Calculated properties

Task: estimate the GFN1-xTB (tight binding) result for beryllium selenide (P4/nmm) (remark: doubtful: it relaxed to a cell whose proportions differ from the given one's by over 8%).
Answer: V/N 19.3 A^3/atom

Q: What does DFT (r2SCAN) give for Rb2CaMgBi2 (P-4m2)?
A: The lowest Γ-point phonon frequency excluding acoustic modes (imaginary reported as negative) is 51.79 cm⁻¹.

Task: estimate the DFT (r2SCAN) result for kesterite Cu2ZnSnSe4 (I-4) (-3% uniaxial strain along [001], other dimensions held).
Answer: energy difference ΔE with respect to the unstrained lattice 5.709 meV/atom and applied uniaxial stress (σ > 0 for tension) -2.692 GPa

Q: What does DFT (r2SCAN) give for VSi (P2₁3)?
A: The density is 5.019 g cm⁻³, the average nearest-neighbor distance is 2.377 Å, the lattice parameter along the a axis is 4.711 Å and the average distance d_avg from Si to the 13 nearest atoms is 2.704 Å.

Task: estimate the MS2 result for Tl₂HgSiSe₄ (I-42m).
Answer: theoretical band-gap energy 0.97 eV

Task: estimate the DFT-LDA result for Ba₃La₂Y₂O₉ (R3).
Answer: theoretical band-gap energy 2.99 eV

Q: What does DFT (PBEsol) give for RbCdP (P4/nmm)?
A: The elastic stiffness coefficient c13 is 15.70 GPa, the elastic stiffness coefficient c33 is 37.08 GPa, the elastic stiffness coefficient c44 is 12.82 GPa, the Poisson's ratio (Voigt–Reuss–Hill average) is 0.246, the polycrystalline longitudinal sound velocity is 3.309 km/s and the isotropic aggregate VS is 1.922 km/s.

Task: estimate the hybrid DFT (HSE06) result for TiNbRu2 (Cmcm).
Answer: V/N 14.9 A^3/atom

Task: estimate the DFT (r2SCAN) result for LiBrF4 (I-4).
Answer: static relative permittivity 4.9

Q: What does DFT-LDA give for Pd₂Ga₃ (P-3m1)?
A: The ΔEf is -0.56 eV per atom.

Task: estimate the SevenNet-l3i5 (machine-learned potential) result for K₂PI₅ (I4mm).
Answer: V/N 44.1 A^3/atom

Task: estimate the hybrid DFT (HSE06) result for MgHg₂Te₃ (Imm2).
Answer: maximum distance from Hg to its first-shell neighbors 2.846 Å

Task: estimate the revM06 result for MgCd₅S₂Te₄ (P3m1) (at 6 gigapascals).
Answer: V/N 28.3 A^3/atom

Task: estimate the DFT (PBEsol) result for Sc2LuAlO6 (R-3).
Answer: B0 160 GPa

Q: What does hybrid DFT (HSE06) give for BaAg₂PtAu (I4mm)?
A: The theoretical band-gap energy is 0.00 eV.

Q: What does DFT-LDA give for CoMoN₂ (P6₃/mmc)?
A: The net magnetization is 0.73 μB/atom.

Task: estimate the PET-OMat-S (machine-learned potential) result for copper zinc tin sulphide (I-42m) (+1.5% strain applied along the [100] axis).
Answer: energy difference ΔE with respect to the unstrained lattice 0.714 meV/atom and applied uniaxial stress (σ > 0 for tension) 0.753 GPa

Task: estimate the N12-SX result for zinc-blende GaAs (F-43m) (+2.25% shear strain between [001] and [110]).
Answer: theoretical band-gap energy 1.29 eV
Experiment gives unstrained GaAs (zincblende, F-43m) a band gap of 1.42 eV (300 K, spectroscopic ellipsometry).

Q: What does DFT (PBEsol) give for Ba₄SbBr₅ (Immm) (remark: doubtful)?
A: The mean electronic dielectric constant ε∞ is 4.440 and the n_avg (long-wavelength limit, mean over directions) is 2.107.

Task: estimate the hybrid DFT (HSE06) result for BAlAs₂ (Pmm2) (biaxially strained by +1.5% in the (001) plane).
Answer: V/N 18.2 A^3/atom

Task: estimate the DFT (PBEsol) result for B3PAsSb (P3m1).
Answer: B0 132 GPa

Task: estimate the r2SCAN+D3(BJ) result for Hf₃SSe₃Te₂ (P3m1).
Answer: density 7.372 g cm⁻³, average nearest-neighbor distance 2.686 Å, lattice parameter along the a axis 3.795 Å, cell length c 19.14 Å and Hf-site bond length averaged over the 6 nearest neighbours 2.718 Å

Task: estimate the HSE06+BSE result for BaCa₂O₃ (Immm).
Answer: binding energy E_bind of the lowest momentum-direct exciton 0.623 eV and refractive index at 589 nm including excitonic effects 1.985

Task: estimate the hybrid DFT (HSE06) result for Ga3Al2N4P (Cm) (-2% biaxial strain in the (010) plane).
Answer: V/N 12.0 A^3/atom

Q: What does BEEF-vdW give for BiTe (Fm-3m)?
A: The V/N is 35.5 A^3/atom.
In experiments on BiTe (Fm-3m), the volume is 33.85 Å³/atom (diffraction).

Task: estimate the GFN1-xTB (tight binding) result for InGa₅P₄As₂ (P3m1) (fixed InAl₅P₄As₂ cell) (remark: without LO-TO splitting).
Answer: ω_max(Γ) 373 cm⁻¹

Q: What does DFT (r2SCAN) give for SrAgSi₃ (I4mm)?
A: The density is 4.718 g cm⁻³, the average nearest-neighbor distance is 2.686 Å, the lattice parameter along the a axis is 4.375 Å, the cell length c is 10.29 Å and the average Si-site bond length (first coordination sphere) is 2.535 Å.

Task: estimate the mBEEF result for antifluorite rubidium(I) oxide (Fm-3m).
Answer: V/N 26.8 A^3/atom
When it is measured, the volume is 25.52 Å³/atom (diffraction).

Task: estimate the DFT (PBEsol) result for In₆GaP₂As₅ (R3m).
Answer: lowest Γ-point phonon frequency excluding acoustic modes (imaginary reported as negative) 25.87 cm⁻¹, mean phonon thermal conductivity κph at a temperature of 300 K 13.86 W/(m K), 300 K lattice thermal conductivity (LTC) transverse to the c axis 14.54 W/(m K), lattice thermal conductivity parallel to c (300 K) 12.49 W/(m K) and isotropic average of the lattice thermal conductivity tensor at 300 K in the absence of isotopic disorder 13.89 W/(m K)

Q: What does DFT (r2SCAN) give for ordered In₀.₃₇₅Ga₀.₆₂₅P (P3m1)?
A: The ΔEf is -0.42 eV per atom.

Q: What does hybrid DFT (HSE06) give for Si₂CN₄ (Aea2) (-1.2% strain applied along the [100] axis)?
A: The maximum distance from N to its first-shell neighbors is 1.724 Å and the mean lateral strain ε_lat is 0.190 %.

Q: What does DFT (PBEsol) give for zirconium orthogermanate (I4₁/a)?
A: The ΔEf is -2.65 eV per atom.